Simulation summary

At the PBEsol+D3(BJ) level, gamma-N (at 1 GPa) (remark: without LO-TO splitting) shows a maximum zone-center phonon frequency (no LO-TO splitting) of 2442 cm⁻¹. As measured, N2 (Pa-3) at ambient pressure has a highest zone-centre phonon of 2328 cm⁻¹ (Raman).